Computed values

The (0001) surface of hexagonal LaH3O3 (space group P63/m) (5.7 Å film) was studied in BLYP (remark: doubtful: it includes the strain energy of another functional's geometry), where its surface energy equals 0.6 J/m².
Within DFT-PBEsol, Mo on the Sc site in SbSc$_2$Se (space group R-3m, no. 166) (1/14 substitution) is found to have a density of states within about 0.4 eV of the Fermi level of 0.450 states/eV per atom.
Within HSEsol, C$_3$CrMoW (11-20) (space group P3m1, no. 156) (4.3 Å slab) is found to have a theoretical band gap of 0.0 eV.
Within DFT (r2SCAN), Au on the Ir site in Ir$_2$LaTa$_2$ (space group I4/mmm, no. 139) (1/10 substitution) is found to have a density of states within about 0.4 eV of the Fermi level of 0.613 states/eV per atom.
Ag5Sn (space group C2/m) was studied in DFT (r2SCAN), where its density of states within about 0.2 eV of the Fermi level equals 0.235 states/eV per atom.
Within PBEsol+DMFT, Al$_5$Co$_2$Ni (space group R-3m, no. 166) is found to have a largest lasting moment of a d shell in the paramagnet of 0.794 μB and a largest instantaneous moment of a d shell of 1.574 μB.
NbO$_4$W (space group I4$_1$md, no. 109) was studied in PET-OMat-S (machine-learned potential) (remark: doubtful: it relaxed to a cell whose proportions differ from the given one's by over 8%; without LO-TO splitting), where its highest zone-center phonon equals 734 cm⁻¹.
Within SevenNet-0 (machine-learned potential), ordered V$_3$As$_{0.5}$P$_{0.5}$ (space group Pm-3, no. 200) is found to have a volume of 13 Å³ per atom.
Within DFT-PBEsol, Fe$_4$Mn$_3$ (11-20) (space group R3m, no. 160) (4.9 Å slab) (remark: not the ground state; doubtful) is found to have a mean distance to the nearest neighbour of 2.309 Å, a distance between the film's outermost nuclei of 3.923 Å and a shortest distance between two atoms of 2.278 Å.
Within DFT (r2SCAN), Al$_3$NbRu$_6$Ti$_2$ (10-10) (space group P-3m1, no. 164) (11.1 Å slab) is found to have a work function of 4.2 eV.
A (10-10) slab of PdSe$_2$Zr$_6$ (≈13-Å-thick layer, indices in the ordered crystal's lattice basis) was studied in DFT (r2SCAN), where its work function equals 3.6 eV.
Na on the Ti site in alpha-AuTi (1/16 substitution) was studied in PET-MAD-S 1.6 (machine-learned potential), where its substitution energy equals 2.3 eV.
Ag4SnBi (space group F-43m) was studied in mBEEF, where its density of states within about 0.4 eV of the Fermi level equals 0.322 states/eV per atom.
A (100) film of BaYb2NiO5 (about 7 Å thick, with Co for the outermost Ni) was studied in DFT (r2SCAN) (remark: 4f levels left out), where its electron affinity equals 1.8 eV.
Within PET-MAD-S 1.6 (machine-learned potential), Bi substituting for Sb in Pt6CuSb (space group Fm-3m) (1 in 4) is found to have a substitution energy of 0.7 eV.
P substituting for Se in TlAuSe (space group C2/m) (1 in 12) was studied in DFT (r2SCAN), where its substitution energy equals 1.5 eV.
Fe on the Mn site in GeMnY (space group Pnma, no. 62) (1/8 substitution) was studied in DFT (r2SCAN) (remark: doubtful: it includes the strain energy of another functional's geometry), where its substitution energy equals 0.5 eV.
La$_2$Mg (0 0 1) (space group Cmcm, no. 63) (11.4 Å slab) was studied in DFT (r2SCAN) (remark: doubtful: the cells may differ in a second way, such as a distortion that only some of them made, so their differences needn't come from the stated change), where its density of states within about 0.2 eV of the Fermi level equals 1.124 states/eV per atom.
Within hybrid DFT (HSE06), CaScSe$_2$ (1 1 0) (space group P4/mmm, no. 123) (11.2 Å slab) is found to have a theoretical band gap of 0.0 eV.
Within hybrid DFT (HSE06), BiKO$_5$Sr$_2$ (space group Immm, no. 71) is found to have a theoretical band gap of 3.0 eV.
Within hybrid DFT (HSE06), Ga on the Cu site in wurtzite-stannite Cu$_2$MgS$_4$Si (12.5% Ga doping) is found to have a theoretical widest gap near the Fermi level of 2.364 eV and a theoretical gap between filled and empty levels of 2.364 eV. As measured, undoped Cu2MgS4Si (Pmn21) has a band gap of 3.2 eV (powder, UV/Vis/NIR diffuse reflectance).
Within DFT-PBEsol, C$_2$PSnTa$_4$ (space group P-6m2, no. 187) is found to have a theoretical band gap of 0.0 eV.
Cu on the Pt site in PtSbTe (space group P2$_1$3, no. 198) (1/8 substitution) was studied in SevenNet-0 (machine-learned potential), where its substitution energy equals 1.3 eV.
Within MACE-MPA-0 (machine-learned potential), CoSn$_4$ (space group I4$_1$/acd, no. 142) is found to have a formation energy of -0.1 eV per atom.